[BEEF-vdW] Nb2Fe2In (P4/mbm): DOS near EF (about ±0.2 eV) = 0.875 states/eV per atom
[r²SCAN+D3(BJ)] WMo3S6Se2 (Imm2): cell volume per atom = 18.6 Å³/atom
[DFT-r2SCAN] Hf4AlC2As (P-6m2), lattice fixed to that of Hf4InC2As: average nearest-neighbor distance = 2.456 Å, avg. NN distance at the Al site (12 neighbors) = 3.215 Å
[AK13] NaInHfF6 (P312), +3% equibiaxial strain in (10-10): directionally averaged hole effective mass (harmonic mean) = 2.318 m_0
[DFT-PBEsol] VCo3 (P6_3/mmc), -2% equibiaxial strain in (10-10): calculated band gap Eg = 0.00 eV
[SCAN] LiBGeS4 (C2) (remark: doubtful: it includes the strain energy of another functional's geometry): formation enthalpy = -0.58 eV atom⁻¹
[MVS] KInS (Cmcm): directionally averaged hole effective mass (harmonic mean) = 0.211 m_0
[DFT-PBEsol] ZnGeAs2 (P-4m2): elastic modulus C33 = 103.7 GPa, elastic modulus C44 = 49.14 GPa, ν (Hill average) = 0.269, longitudinal sound speed in the polycrystalline material = 4.708 km/s, transverse wave speed cT in a polycrystalline solid = 2.646 km/s, Debye temperature derived from elastic moduli = 310.7 K; vs measured: ZnGeAs2 (I-42d): transverse speed of sound = 2.73 km/s, Debye temperature = 263 K (from elastic constants)
[vdW-DF-C09] Ag7Pb (Fm-3m) (remark: without LO-TO splitting): highest phonon wavenumber at q = 0 (without LO–TO splitting) = 178 1/cm
[DFT-HSE06] Cd2Zn3Te2O3 (P1): density = 6.378 g cm⁻³, average nearest-neighbor distance = 2.158 Å, cell parameter a = 5.637 Å, b lattice parameter = 6.187 Å, unit-cell edge length c = 6.428 Å, mean radius of the first coordination shell around the cadmium site = 2.309 Å
[PET-OMat-S (machine-learned potential)] W3Ta2TiAl2 (Pm) (remark: without LO-TO splitting): highest phonon wavenumber at q = 0 (without LO–TO splitting) = 341 1/cm
[PET-OMAD-S (machine-learned potential)] Sb2S3 (R-3c) (remark: doubtful: it relaxed to a cell whose proportions differ from the given one's by over 8%): formation enthalpy = -0.21 eV atom⁻¹; vs measured: Sb2S3 (stibnite, Pnma): formation enthalpy = -151.4 kJ/mol (298.15 K)
[DFT (LDA)] ZnCdTe2 (P-4m2), -1.5% axial strain in the [110] direction: directionally averaged hole effective mass (harmonic mean) = 0.140 m_0
[LDA (VWN)] Ge2Si (I4/mmm): calculated band gap Eg = 0.00 eV
[DFT-PBEsol] NaAuO2 (Cmcm), +2% uniaxial strain along [010]: cell parameter a = 3.562 Å, b lattice parameter = 11.45 Å, unit-cell edge length c = 5.866 Å, density = 6.996 g cm⁻³, average nearest-neighbor distance = 2.107 Å, minimum first-shell coordination distance d_min of Au = 2.004 Å
[DFT-r2SCAN] Sc3Nb3Rh4In6 (Amm2): density = 8.290 g cm⁻³, average nearest-neighbor distance = 2.780 Å, cell parameter a = 6.437 Å, b lattice parameter = 12.76 Å, unit-cell edge length c = 7.384 Å, avg. NN distance at the Nb site (12 neighbors) = 2.991 Å
[DFT-r2SCAN] Mg3Y2Co2 (C2/m), +4.5% biaxial strain in the (010) plane, other dimensions held: calculated band gap Eg = 0.00 eV
[r²SCAN+D3(BJ)] BaP2O4H4 (Ccce), +0.5% uniaxial strain along [001]: cell volume per atom = 13.0 Å³/atom; vs measured: unstrained BaP2O4H4 (Ccce): volume = 13.64 Å³/atom (296 K, diffraction)
[rVV10] C6H4N2O4 (P2_1/c), external pressure of 1.5 GPa: cell volume per atom = 9.4 Å³/atom; vs measured: C6H4N2O4 (P21/c) at ambient pressure: volume = 10.37 Å³/atom (90 K, diffraction)
[DFT-r2SCAN] HfNiGa (P-62m), +2% axial strain in the [0001] direction (remark: doubtful: the k-mesh, or the interpolation on it, may be too coarse): energy relative to the unstrained structure = 2.649 meV/atom, σ (uniaxial, tension positive) = 2.127 GPa
[r²SCAN+rVV10] C5H13Cl3N2Zn (P2_1), external pressure of 6 GPa: calculated minimum direct band gap = 6.051 eV
[DFT-PBEsol] NbO2 (Fm-3m): longitudinal sound speed in the polycrystalline material = 7.373 km/s, transverse wave speed cT in a polycrystalline solid = 3.087 km/s, Debye temperature derived from elastic moduli = 481.3 K; vs measured: NbO2 (low-temperature phase (distorted rutile), I41/a): Debye temperature = 596 K (from elastic constants); NbO2 (tetragonal, I41/a): longitudinal speed of sound = 7.832 km/s (296 K, Hill average from single-crystal constants, ultrasonic pulse), transverse speed of sound = 4.069 km/s (298 K, Hill average from single-crystal constants, ultrasonic pulse)
[SG4] Cu2Ga2Sn (P-3m1): cell volume per atom = 17.1 Å³/atom
[TM] Ir5Al6 (Immm): DOS near EF (about ±0.4 eV) = 0.260 states/eV per atom
[DFT-HSE06] HfGeO4 (Cmmm), -2.4% equibiaxial strain in (100): cell parameter a = 6.553 Å, b lattice parameter = 6.456 Å, unit-cell edge length c = 2.967 Å, density = 8.339 g cm⁻³, average nearest-neighbor distance = 1.917 Å, minimum first-shell coordination distance d_min of O = 1.891 Å
[non-SCC DFTB (tight binding)] SiO2 (P6222), +1.6% uniaxial strain along [0001]: energy relative to the unstrained structure = 1.027 meV/atom, σ (uniaxial, tension positive) = 1.612 GPa
[RS-DDH] C24H16F4I2N2 (P-1), uniaxial [010] strain of +2.4%, laterally clamped: calculated band gap Eg = 5.40 eV
[DFT-HSE06] Ba4Hg2AsP3 (P1), P1 order with 38% unlike pairs: formation enthalpy = -0.96 eV atom⁻¹
[r²SCAN+rVV10] C10H16N2O3Te4 (C2/c): formation enthalpy = -0.06 eV atom⁻¹
[DFT-HSE06] CdMg7S6Se2 (P3m1), +3% equibiaxial strain in (0001): cell parameter a = 4.195 Å, unit-cell edge length c = 25.98 Å, density = 2.655 g cm⁻³, average nearest-neighbor distance = 2.486 Å, minimum first-shell coordination distance d_min of Cd = 2.558 Å, maximum first-shell Cd–neighbour separation r_max = 2.565 Å
[PET-MAD-S 1.6 (machine-learned potential)] Cd4AgAl3 (P4/mmm): cell volume per atom = 19.0 Å³/atom
[HSE12s+SOC] Nb2V2B3 (C2/m): cell volume per atom = 12.0 Å³/atom